Calculated properties

r2SCAN predicts that ordered SrTa0.5Nb0.5F7 (Pm) (+1.5% biaxial strain in (001), no Poisson relaxation) has a mean distance to the nearest neighbour of 2.017 Å, a shortest distance from Ta to its first shell of neighbours of 1.918 Å and a longest distance from Ta to its first shell of neighbours of 2.016 Å.

SevenNet-0 (machine-learned potential) predicts that PbSi5C4Ge2 (P3m1) (remark: doubtful: it relaxed to a cell whose proportions differ from the given one's by over 8%) has a volume of 15.0 Å³ per atom.

CHGNet 0.3.0 (machine-learned potential) gives Cu2GeS3 (Imm2) (+1.2% uniaxial strain along [001]) a volume of 18.8 Å³ per atom.

PET-MAD-S 1.6 (machine-learned potential) predicts that MgZrN2 (I4_1/amd) ((001)-plane biaxial strain: -1%) has a volume of 11.3 Å³ per atom.

As measured, Fe2CoSi (F-43m) has a saturation moment per atom of 1.22 μB (polycrystal, 5 K, SQUID magnetometry at 5 T). PBEsol predicts that Fe2CoSi (C2/m) (remark: doubtful: it relaxed to a cell whose proportions differ from the given one's by over 8%) has a net magnetic moment of 1.19 μB per atom.

HISS predicts that Ca2YMg3 (P4/mmm) has a computed band gap of 0.00 eV.

rev-vdW-DF2 predicts that Na2PbBr4 (Cmmm) has a computed smallest direct gap of 3.277 eV.

r2SCAN predicts that Cd3Hg2Se5 (R3m) (+1% biaxial strain in the (10-10) plane) has an energy relative to the unstrained cell of 1.220 meV/atom and a mean in-plane stress, positive in tension of 0.669 GPa.

TM predicts that HfAgCu (P4/nmm) has a volume of 16.3 Å³ per atom.

HSE06 predicts that SrGeP2O8 (C2/m) has a computed band gap of 6.45 eV.

r2SCAN predicts that AgAl3 (Pmmm) (at the lattice parameters of NiAl3) has a density of states within about 0.2 eV of the Fermi level of 0.315 states/eV per atom.

HISS gives InGa2BAs4 (R3m) ((0001)-plane biaxial strain: -2.4%) (remark: doubtful) a computed smallest direct gap of 0.527 eV.